DFT results

Crystal; Symmetry; Case; experimental value; Method; Result
AlAsGaSb; R3m; (10-10)-plane biaxial strain: +2%; -; DFT (PBEsol); "lattice parameter c 20.91 Å; theoretical density 4.602 g/cm³; mean NN distance 2.533 Å; shortest center-to-vertex distance in the As coordination polyhedron 2.503 Å; longest As–X distance (X = first-shell neighbor) 2.547 Å; out-of-plane strain ε⊥ for the (10-10) orientation -1.244 %"
B2CoFe; I-4m2; uniaxially strained by -0.5% along [100]; -; DFT (PBEsol); "lattice parameter c 14.59 Å; theoretical density 7.360 g/cm³; mean NN distance 1.941 Å; shortest center-to-vertex distance in the B coordination polyhedron 1.793 Å; longest B–X distance (X = first-shell neighbor) 1.799 Å; average lateral strain 0.158 %"
CaCdC2O6; R-3; +1.5% biaxial strain in the (10-10) plane; -; DFT (PBEsol); "lattice parameter c 16.74 Å; theoretical density 3.766 g/cm³; mean NN distance 1.501 Å; shortest center-to-vertex distance in the Ca coordination polyhedron 2.349 Å; longest Ca–X distance (X = first-shell neighbor) 2.367 Å; out-of-plane strain ε⊥ for the (10-10) orientation -1.443 %"
F6LiPt; R-3; -; a = 5.024, c = 13.623 Å; DFT (PBEsol); "lattice parameter c 13.50 Å; theoretical density 5.361 g/cm³; mean NN distance 1.918 Å; shortest center-to-vertex distance in the Pt coordination polyhedron 1.905 Å; longest Pt–X distance (X = first-shell neighbor) 1.905 Å"
N3NbTa2; P-6; (10-10)-plane biaxial strain: +2%; -; DFT (PBEsol); "lattice parameter c 2.953 Å; theoretical density 11.93 g/cm³; mean NN distance 2.080 Å; shortest center-to-vertex distance in the Nb coordination polyhedron 2.180 Å; longest Nb–X distance (X = first-shell neighbor) 2.202 Å; out-of-plane strain ε⊥ for the (10-10) orientation -1.351 %"
Al3As2P; I-4m2; uniaxially strained by -2.25% along [100]; -; DFT (PBE); "lattice parameter c 17.11 Å; theoretical density 3.247 g/cm³; mean NN distance 2.424 Å; shortest center-to-vertex distance in the As coordination polyhedron 2.451 Å; longest As–X distance (X = first-shell neighbor) 2.466 Å; average lateral strain 0.543 %"
tetragonal NaNbO3; P4/mbm; +1% biaxial strain in the (100) plane; "unstrained NaNbO3 (orthorhombic, Pbcm): density 4.55 g/cm³; unstrained NaNbO3 (phase II, tetragonal, P4/mbm): a = 5.564, c = 3.943 Å (873 K)"; DFT (PBEsol); "lattice parameter c 3.993 Å; theoretical density 4.527 g/cm³; mean NN distance 2.091 Å; shortest center-to-vertex distance in the Nb coordination polyhedron 1.976 Å; longest Nb–X distance (X = first-shell neighbor) 1.996 Å; out-of-plane strain ε⊥ for the (100) orientation -0.609 %"
Al2LaO6Y; I-42m; uniaxially strained by +1.6% along [100]; -; DFT (PBE); "lattice parameter c 7.561 Å; theoretical density 5.785 g/cm³; mean NN distance 2.011 Å; shortest center-to-vertex distance in the Y coordination polyhedron 2.350 Å; longest Y–X distance (X = first-shell neighbor) 2.350 Å; average lateral strain -0.337 %"
tetragonal AgO; -; (100)-plane biaxial strain: +3%; "unstrained AgO (P21/c): density 7.5 g/cm³ (298 K); unstrained AgO (tetragonal, I41/a): a = 6.833, c = 9.122 Å (neutron powder diffraction)"; DFT (PBEsol); "lattice parameter c 9.510 Å; theoretical density 7.668 g/cm³; mean NN distance 2.043 Å; shortest center-to-vertex distance in the O coordination polyhedron 2.023 Å; longest O–X distance (X = first-shell neighbor) 2.091 Å; out-of-plane strain ε⊥ for the (100) orientation -3.942 %"
C2SiTaTi2; P-6m2; uniaxially strained by +0.8% along [11-20]; -; r2SCAN meta-GGA; "lattice parameter c 17.61 Å; theoretical density 7.385 g/cm³; mean NN distance 2.230 Å; shortest center-to-vertex distance in the Si coordination polyhedron 2.655 Å; longest Si–X distance (X = first-shell neighbor) 2.696 Å; average lateral strain -0.221 %"
CdCu2GeTe4; I-4; (110)-plane biaxial strain: +0.75%; unstrained CdCu2GeTe4 (tetragonal, I-42m): density 6.05 g/cm³; DFT (PBE); "lattice parameter c 12.50 Å; theoretical density 5.707 g/cm³; mean NN distance 2.640 Å; shortest center-to-vertex distance in the Ge coordination polyhedron 2.700 Å; longest Ge–X distance (X = first-shell neighbor) 2.709 Å; out-of-plane strain ε⊥ for the (110) orientation -0.588 %"
Co5Fe9Ni2; P4/mmm; uniaxially strained by -1.2% along [100]; -; DFT (PBEsol); "lattice parameter c 5.673 Å; theoretical density 8.637 g/cm³; mean NN distance 2.422 Å; shortest center-to-vertex distance in the Fe coordination polyhedron 2.417 Å; longest Fe–X distance (X = first-shell neighbor) 2.435 Å; average lateral strain 0.488 %"